DFT results

monoclinic Na2Mo3Te3O16 in C2 | HSE06+D3 | ΔEf -1.58 eV atom⁻¹
CuNi3O6 in R3 | r²SCAN | bulk modulus B 226 GPa
tetragonal CrCo in P4/mmm | r²SCAN | G 84 GPa
hexagonal LiGdZn2Ge2 in P6_3/mmc | r²SCAN | atomic volume 17.8 A^3/atom
rhombohedral NaSbSe2 in R-3m | an optimally tuned hybrid (PBE-based, with a spin-orbit correction) | computed band gap indirectness (E_dir − Eg) from the optimally tuned hybrid 0.21 eV
trigonal CsNaSn in P-3m1 | rev-vdW-DF2 | net magnetization 0.00 μB per atom
Ti2V2C3 in C2/m, interstitial Cl | r²SCAN | binding energy (BE) of one additional Cl atom -1.28 eV | relaxation volume of one Cl interstitial 13.8 Å³ | change in total magnetic moment of the cell on adding one Cl atom 0.00 μ_B
rhombohedral TiZn4 in R-3m | r²SCAN | ΔEf -0.07 eV atom⁻¹
Sc3Ni2 in P-1, (01-1) surface, no spin | r²SCAN | specific surface energy 1.39 J m⁻²
orthorhombic Ag5SiO4 in Pnnm | r²SCAN | net magnetization 0.00 μB per atom
NaGaSe2 in Pna21 | r²SCAN | bulk modulus B 25 GPa
Sc4SiTe3 in P2/c, (10-1) surface | RPBE | ΔE_N (RPBE) -0.93 eV
tetragonal NaSr7Cu8O16 in I4/mmm | r²SCAN+U | crystallographic density Dx 5.58 g/cm^3 | energy relative to competing phases 39 meV atom⁻¹ | electronic DOS g(EF) 0.16 per eV per atom
tetragonal ScZn2Ge in P4/mmm, (110) facet | r²SCAN+rVV10 | specific surface energy 1.44 J m⁻²
Ga5As3Te3 in Pc | r²SCAN+rVV10 | atomic volume 26.2 A^3/atom
hexagonal ErPt5 in P6/mmm, (11-20) facet | r²SCAN | specific surface energy 1.55 J m⁻²
orthorhombic MgZn2Se3 in Imm2 | r²SCAN+rVV10 | net magnetization 0.00 μB per atom
KAuS in Cmcm | r²SCAN+rVV10 | crystallographic density Dx 5.65 g/cm^3 | energy relative to competing phases -22 meV atom⁻¹ | cohesive energy 3.45 eV atom⁻¹
WC-type HfS in P-6m2 | r²SCAN | net magnetization 0.00 μB per atom
V2MoO8 in Cmm2 | r²SCAN+rVV10 | crystallographic density Dx 3.82 g/cm^3 | energy relative to competing phases 48 meV atom⁻¹ | cohesive energy 5.82 eV atom⁻¹
tetragonal LaMg2PN4 in I-42m | r²SCAN | atomic volume 12.3 A^3/atom
cubic TiNbTc2 in Fm-3m | r²SCAN | atomic volume 15.4 A^3/atom
Mg4ZnSe5 in R3m | a hybrid's calculation of manganese's light (HSE06 ΔSCF on r²SCAN+U's structure, scaled to measurement) | luminescence energy of divalent manganese 2.205 eV
tetragonal ZnAl2GeN4 in I-42m | G0W0 with spin-orbit coupling | computed bandgap energy 4.63 eV